Within MACE-MPA-0 (machine-learned potential), Ti2Au2C [R-3m] is found to have a lowest q = 0 optical phonon frequency ν$_{opt}$ (minus sign if imaginary) of 41.42 cm⁻¹.
Within r2SCAN+rVV10, trigonal Bi$_4$SnS$_7$ [P$\bar{3}$m1] is found to have a cell parameter a of 4.030 Å, a c of 22.06 Å, a mass density of 6.312 g cm⁻³ and a ⟨d$_{NN}$⟩ of 2.786 Å.
Within HSE06 hybrid DFT, orthorhombic Al$_2$Pb$_2$O$_5$ [Immm] is found to have a calculated VBM–CBM gap of 3.06 eV.
monoclinic HgPbBaO$_2$Cl$_2$ [Cm] was studied in r2SCAN meta-GGA, where its K$_0$ equals 36 GPa.
Measurements on unstrained SnHgCu2Se4 (tetragonal, I-42m) find a band gap of 0.17 eV. stannite SnHgCu$_2$Se$_4$ [I$\bar{4}$2m] (+1% (001) biaxial strain) was studied in AM05, where its calculated VBM–CBM gap equals 0.00 eV.
rhombohedral Al$_3$Ra$_2$BaSi$_3$H$_3$ [R3] was studied in PET-MAD-S 1.6 (machine-learned potential), where its average volume per atom equals 22.6 Å³ per atom.
Within MACE-MPA-0 (machine-learned potential), NdSb2O4Cl [P4/mmm] is found to have an average volume per atom of 16.5 Å³ per atom.
MgBi2O6 [P-31m] was studied in HLE17 (remark: doubtful), where its harmonic mean of the directional hole effective masses equals 0.707 mₑ.
monoclinic La$_4$AsP$_2$Se [P2/m] was studied in r2SCAN meta-GGA, where its formation enthalpy equals -2.00 eV per atom.
orthorhombic In$_3$AuSr$_4$ [Pmm2] was studied in DFT (PBEsol) (remark: doubtful: it relaxed to a cell whose proportions differ from the given one's by over 8%), where its D(E) averaged from about 0.2 eV below to about 0.2 eV above E$_F$ equals 0.704 states/eV per atom, its shear modulus (VRH average) equals 15.03 GPa, its isotropic Young's modulus in the Voigt–Reuss–Hill (VRH) scheme equals 38.72 GPa, its Poisson's ratio (Hill) equals 0.288, its v$_L$ (polycrystal) equals 2.981 km s⁻¹ and its v$_t$ (polycrystal) equals 1.627 km s⁻¹.
Pt2NiAgTi8 [P2/m] was studied in r2SCAN meta-GGA (remark: doubtful: it includes the strain energy of another functional's geometry), where its formation enthalpy equals -0.35 eV per atom.
rhombohedral Zn$_2$CuBa [R3m] was studied in DFT (PBEsol), where its D(E) averaged from about 0.2 eV below to about 0.2 eV above E$_F$ equals 0.598 states/eV per atom, its mean Fermi speed equals 5.308 10⁵ m/s and its total energy with respect to the Cmcm structure equals 6.44 meV/atom.
tetragonal Ag$_2$Mg$_3$P$_2$Se [P4/mmm] was studied in DFT (PBEsol), where its D(E) averaged from about 0.2 eV below to about 0.2 eV above E$_F$ equals 0.384 states/eV per atom.
Measurements on NbO2 (I41/a) find a volume of 11.59 Å³/atom (diffraction). Within HSE06 hybrid DFT, orthorhombic NbO$_2$ [Pbca] is found to have an average volume per atom of 10.6 Å³ per atom.
Within PET-OMAD-S (machine-learned potential), tetragonal Bi$_4$Pt$_4$Zr$_2$Hf [I$\bar{4}$2m] is found to have a K$_0$ of 104 GPa.
K2NaP [P63/mmc] was studied in BLYP+D3(BJ), where its lowest q = 0 optical phonon frequency ν$_{opt}$ (minus sign if imaginary) equals 74.56 cm⁻¹.
Within HSE06 hybrid DFT, tetragonal CuLiRbSe$_2$ [I$\bar{4}$m2] (remark: doubtful: it includes the strain energy of another functional's geometry) is found to have a formation enthalpy of -0.86 eV per atom.
trigonal Sn$_4$CuInNi$_2$ [P$\bar{3}$m1] was studied in r2SCAN meta-GGA, where its formation enthalpy equals -0.09 eV per atom.
Within r2SCAN+SOC, monoclinic MnRh$_3$As$_4$ [Pm] is found to have a net magnetic moment μ of 0.40 Bohr magnetons per atom.
tetragonal ordered Cs$_{0.25}$Rb$_{0.25}$K$_{0.5}$SrBi [I4mm] (-1.6% (001) biaxial strain) was studied in r2SCAN meta-GGA, where its calculated smallest direct gap equals 1.136 eV.
Within rVV10, orthorhombic C$_6$H$_4$FN$_3$ [Fdd2] (remark: doubtful) is found to have an average electron effective mass of 4.75 mₑ.
rhombohedral YbOCl [R$\bar{3}$m] (-2% axial strain in the [11$\bar{2}$0] direction) was studied in rev-vdW-DF2 (remark: 4f levels left out), where its harmonic mean of the directional hole effective masses equals 1.801 mₑ, its total energy per atom referenced to zero strain equals 2.966 meV/atom and its axial stress under uniaxial loading (tensile positive) equals -2.521 GPa.
Within r2SCAN meta-GGA, tetragonal Ir$_3$MoHf$_4$ [I4/mmm] is found to have a calculated VBM–CBM gap of 0.00 eV.
Within N12, Co5In2Ni [R3m] is found to have a D(E) averaged from about 0.2 eV below to about 0.2 eV above E$_F$ of 1.118 states/eV per atom, a spin polarisation in the vicinity of the Fermi level of -66.28 % and a maximum local spin moment of 1.738 μB.
Within GLLB-SC, monoclinic Ga$_6$PAs$_5$ [C2] (+2% axial strain in the [100] direction) is found to have a harmonic mean of the directional hole effective masses of 0.120 mₑ.
Within GAM, CsMg3ZnPAs2 [Pmm2, orthorhombic] ((010)-plane biaxial strain: -0.5%) is found to have an average electron effective mass of 0.21 mₑ.
Within rVV10, C4H9NO4Se [Pc] (remark: doubtful) is found to have an average electron effective mass of 2.89 mₑ.
Within GFN1-xTB (tight binding), Ti2S3 [R-3] (-1.5% uniaxial strain along [11-20]) (remark: doubtful: it relaxed to a cell whose proportions differ from the given one's by over 8%) is found to have a calculated VBM–CBM gap of 0.00 eV.
hexagonal LiICl$_2$ [P6$_3$/mmc] was studied in HSE06 hybrid DFT, where its calculated VBM–CBM gap equals 2.10 eV.
Within r2SCAN meta-GGA, monoclinic Co$_2$Au$_2$TeO$_6$ [C2/m] (+4.5% (010) biaxial strain) is found to have an average volume per atom of 14.7 Å³ per atom.
CsMnBr3 [P63/mmc] was studied in DFT (PBEsol) (remark: not the ground state), where its average electron effective mass equals 1.34 mₑ.
tetragonal Ca$_4$PS$_2$Cl [I4/mmm] was studied in r2SCAN meta-GGA, where its K$_0$ equals 53 GPa.